{"compound": "SrAlSi", "space_group": "P-6m2", "system": "(11-20) face, 4.2 Å thick", "method": "GGA-PBEsol", "remark": "doubtful", "DOS within ~0.2 eV of EF [states/eV per atom]": 1.145}
{"compound": "orthorhombic osmium diboride", "space_group": "Pmmn", "system": "(100) face, 7.2 Å thick", "method": "GGA-PBEsol", "E_surf [J m-2]": 2.9}
{"compound": "Mn2CoO3", "space_group": "Immm", "method": "GGA-PBE", "net magnetization [Bohr magnetons per atom]": 1.9}
{"compound": "CoNi3Ag4Cu8", "space_group": "P3m1", "method": "GGA-PBEsol", "computed energy gap [eV]": 0.0}
{"compound": "Cd5S2SeTe2", "space_group": "R3m", "method": "PET-MAD-S 1.6 (machine-learned potential)", "bulk modulus B [GPa]": 46}
{"compound": "Ga4AsSb3", "space_group": "P3m1", "system": "As_Sb^0 (site 1 of 3), 32-atom supercell", "method": "GGA-PBE", "mean outward NN displacement Δr around the defect [angstrom]": -0.118, "maximum atomic displacement in the host lattice [angstrom]": 0.161}
{"compound": "Hf3Ti2MoN6", "space_group": "Pm", "system": "Cl_N (next to 1 Hf, 2 Mo and 3 Ti), dopant: Cl, 8.33%", "method": "r²SCAN", "DOS within ~0.4 eV of EF [states/eV per atom]": 0.287}
{"compound": "LiPd2Tl", "space_group": "I4/mmm", "system": "In substituting for Tl, 1 in 8", "method": "GGA-PBE", "unit-cell edge length a [angstrom]": 4.190, "lattice parameter c [angstrom]": 7.539, "average nearest-neighbor distance at the 12-coordinate dopant site [angstrom]": 2.842, "per-atom volume change ΔV/V0 [%]": -0.491}
{"compound": "Bi2Sb4Te9", "space_group": "Cm", "method": "PBEsol+D3(BJ)", "remark": "doubtful: it includes the strain energy of another functional's geometry", "heat of formation [eV per atom]": -0.1}
{"compound": "Ta3Nb2", "space_group": "C2/m", "system": "(001) face, 10.3 Å thick", "method": "r2SCAN+rVV10", "computed energy gap [eV]": 0.0}
{"compound": "Zn4S3Se", "space_group": "P3m1", "system": "neutral S vacancy (site 2 of 3), 32-atom cell, from the pure elements", "method": "r2SCAN+rVV10", "formation energy [eV]": 4.3}
{"compound": "GaZrP2F", "space_group": "Amm2", "method": "PET-MAD-S 1.6+D3(BJ) (machine-learned potential)", "ω_max(Γ) of the simulation cell [1/cm]": 438.3}
{"compound": "Sn2S3Se", "space_group": "Imm2", "system": "neutral Sn vacancy (next to 5 S and 1 Se), 24-atom cell, from the pure elements", "method": "PET-MAD-S 1.6+D3(BJ) (machine-learned potential)", "formation energy [eV]": 3.5}
{"compound": "Pd5NiTe6", "space_group": "P-3m1", "system": "Bi_Te (site 2 of 3), dopant: Bi, 16.7%", "method": "GGA-PBE", "DOS within ~0.4 eV of EF [states/eV per atom]": 0.554}
{"compound": "NiFe", "space_group": "C2/m", "system": "(001) face, 4.3 Å thick", "method": "GGA-PBEsol", "net magnetization [Bohr magnetons per atom]": 1.8}
{"compound": "cristobalite-type boron phosphate", "space_group": "I-4", "system": "Sn_B, 1 of 8 replaced", "method": "GGA-PBEsol", "net spin magnetic moment per cell [μB]": 1, "maximum local spin moment [μB]": 0.334}
{"compound": "zinc-blende aluminum phosphide", "space_group": "F-43m", "system": "(110) face, 5.8 Å thick", "method": "GGA-PBE", "valence band maximum below the vacuum level [eV]": 5.6}
{"compound": "Cd6SnSb", "space_group": "P4/mmm", "method": "rSCAN", "DOS within ~0.4 eV of EF [states/eV per atom]": 0.401}
{"compound": "GaAlN2", "space_group": "Pmc2_1", "system": "(010) face, 5.5 Å thick", "method": "HSE06@PBE", "computed energy gap [eV]": 3.3}
{"compound": "WSeTe", "space_group": "P6_3mc", "method": "rVV10", "unit-cell edge length a [angstrom]": 3.472, "lattice parameter c [angstrom]": 13.70, "crystallographic density Dx [g/cc]": 9.066, "nearest-neighbor distance averaged over all atoms [angstrom]": 2.646, "mean spacing of neighbouring layers [angstrom]": 6.848}
{"compound": "Ta3Pb", "space_group": "Pm-3n", "method": "GGA-PBE", "remark": "doubtful", "DOS within ~0.4 eV of EF [states/eV per atom]": 0.877}
{"compound": "C", "space_group": "Fd-3m", "system": "(110) surface, 20.1 Å film, hydrogen-capped", "method": "GGA-PBEsol", "valence band maximum below the vacuum level [eV]": 3.0}
{"compound": "InGaZnO4", "space_group": "R3m", "method": "AM05", "computed minimum direct band gap [eV]": 1.337, "observed": "InGaZnO4 (R-3m): band gap 3.27 eV (powder, optical gap)"}
{"compound": "gamma-TaNO", "system": "(110) face, 3.7 Å thick", "method": "GGA-PBEsol", "nearest-neighbor distance averaged over all atoms [angstrom]": 1.907, "extent of the slab's atomic coordinates along the surface normal [angstrom]": 2.960, "minimum nearest-neighbour distance [angstrom]": 1.858}
{"compound": "thortveitite-type magnesium pyroarsenate", "space_group": "C2/m", "method": "GGA-PBEsol", "heat of formation [eV per atom]": -1.9}
{"compound": "CrMnTe2", "space_group": "P-3m1", "system": "(11-20) surface, 8.4 Å film", "method": "GGA-PBE", "E_surf [J m-2]": 0.5}
{"compound": "Au2In3Sn", "space_group": "R3m", "system": "V_Au^0 (next to 7 In and 1 Sn), 24-atom supercell", "method": "GGA-PBEsol", "DOS within ~0.4 eV of EF [states/eV per atom]": 0.396}
{"compound": "3R-molybdenum ditelluride", "space_group": "R3m", "method": "LDA", "computed energy gap [eV]": 0.8, "observed": "MoTe2 (2H, P63/mmc): band gap 1.0 eV"}
{"compound": "gallium arsenide (GaAs)", "method": "PET-MAD-S 1.6 (machine-learned potential)", "polycrystalline longitudinal sound velocity [km/s]": 4.711, "aggregate shear-wave velocity VS [km/s]": 2.781, "Debye temperature derived from elastic moduli [K]": 323.4, "observed": "longitudinal speed of sound 5.2 km/s (293 K), transverse speed of sound 3.35 km/s (300 K), Debye temperature 344 K (cubic)"}
{"compound": "hexagonal molybdenum phosphide", "method": "AM05", "DOS within ~0.2 eV of EF [states/eV per atom]": 0.386, "average Fermi velocity [10⁵ m/s]": 6.277}
{"compound": "RbCd4As3", "space_group": "R-3m", "system": "(11-20) face, 4.5 Å thick", "method": "GGA-PBEsol", "E_surf [J m-2]": 0.4}
{"compound": "Ga2NAs", "system": "(11-20) slab, ca. 7 Å thick, in the ordered crystal's own setting", "method": "GGA-PBEsol", "valence band maximum below the vacuum level [eV]": 5.0}